In experiments on NiWO4 (P2/c), the ordered moment is 2.25 μB (for Ni, by neutron diffraction, on a single crystal). r2SCAN+rVV10 predicts that NiWO4 [P2/c] (remark: not the ground state) has a maximum site-projected spin moment of 1.692 Bohr magnetons.
PBEsol predicts that Y2VPO8 [I-4m2] has an electron band mass of 1.75 m_0.
optPBE-vdW predicts that rhombohedral VTi3CN3 [R3m] (remark: doubtful: it includes the strain energy of another functional's geometry) has a formation energy per atom of -1.5 eV per atom.
PBEsol gives orthorhombic Al2GaAgIr2Ti3 [Amm2] an electronic density of states near the Fermi level (within about 0.2 eV) of 0.488 states/eV per atom, a Voigt–Reuss–Hill shear modulus of 85.26 GPa, an E_VRH of 219.6 GPa, a Hill-averaged Poisson ratio of 0.288, a longitudinal wave velocity of the polycrystalline aggregate of 5.570 km s⁻¹ and a transverse acoustic velocity vT in polycrystalline form of 3.040 km s⁻¹.
AM05 predicts that rhombohedral AlV2C [R-3m] (on the lattice of Ti2AlC) has an electronic density of states near the Fermi level (within about 0.2 eV) of 0.877 states/eV per atom and a ⟨vF⟩ of 2.394 10⁵ m/s.
PBEsol predicts that Ba4P2O [Cmce] has a minimum optical phonon frequency ω_min at the Γ point (imaginary modes negative) of -27.48 cm-1.
PET-MAD-S 1.6 (machine-learned potential) predicts that orthorhombic Al3Ta2Si [Fmmm] has a cell volume per atom of 20 A^3/atom.
PBEsol+SOC gives La2Mn2O3Te2 [I4/mmm] a net magnetic moment μ of 0.0 μB per atom.
HSE06 predicts that hexagonal TlBaSe6I [P-6m2] (remark: doubtful) has an electronic density of states near the Fermi level (within about 0.2 eV) of 0.247 states/eV per atom.
HSE06 gives Rb4Au4Se2TeS [Imm2] a crystal density of 5.676 g/cm³, an average nearest-neighbor distance ⟨dNN⟩ of 2.780 Å, an a-axis lattice constant of 6.974 Å, a lattice constant b of 14.52 Å, a lattice parameter c of 8.360 Å and an average distance between Te and its 2 nearest neighbours of 2.592 Å.
PET-OMAD-S+D3(BJ) (machine-learned potential) predicts that t-VLaO4 (+2% uniaxial strain along [001]) has an E_strain of 3.775 meV atom⁻¹ and a σ (uniaxial, tension positive) of 3.956 GPa.
r²SCAN gives tetragonal TaTlNa2Se4 [I-42m] (remark: without LO-TO splitting) a highest-frequency Γ mode without LO–TO splitting of 270 cm-1.
OFR2 gives trigonal MoHf2C3 [P-3m1] a calculated energy band gap of 0.0 eV.
r2SCAN+D3(BJ)-ATM predicts that tetragonal Hg3BeS4 [I-42m] (remark: without LO-TO splitting) has a highest-frequency Γ mode without LO–TO splitting of 501 cm-1.
SevenNet-l3i5 (machine-learned potential) predicts that Ag3BiSe4 [P-43m] (remark: without LO-TO splitting) has a highest-frequency Γ mode without LO–TO splitting of 162 cm-1.
PBEsol predicts that hexagonal TiBC [P63/mmc] has a bulk modulus of 280 GPa.
r²SCAN predicts that tetragonal AlGa4N4As [I-4m2] (at 5 GPa) has a cell volume per atom of 13 A^3/atom.
r²SCAN gives hexagonal LuSH [P-6m2] a cell volume per atom of 14 A^3/atom.
r2SCAN+rVV10 gives hexagonal PdZrSi [P-62m] a formation energy per atom of -1.0 eV per atom.
PBEsol gives tetragonal Cs2Sr2PBi [P4mm] (+3% biaxial strain in the (100) plane) a cell volume per atom of 45 A^3/atom.
PET-OMAD-S (machine-learned potential) predicts that cubic Rb4HI3 [Pm-3m] (remark: doubtful: the cell and its end members may not have kept one structure) has a ΔE_mix vs. Fm-3m RbI and Fm-3m RbH of 50.35 meV atom⁻¹.
PBEsol gives tetragonal MgBaRb2Sb2 [P-4m2] a bulk modulus of 18 GPa.
PET-MAD-S 1.6 (machine-learned potential) predicts that Ga5PAs4 [I-4m2] has a Voigt–Reuss–Hill shear modulus of 41.90 GPa, an E_VRH of 103.5 GPa, an elastic stiffness coefficient c11 of 128.6 GPa, an elastic stiffness coefficient c12 of 21.09 GPa, an elastic stiffness coefficient c13 of 46.08 GPa and an elastic stiffness coefficient c33 of 103.5 GPa.
r²SCAN gives rhombohedral CoPtO2 [R-3m] (-1.2% biaxial strain in the (0001) plane) a minimum optical phonon frequency ω_min at the Γ point (imaginary modes negative) of 164.5 cm-1.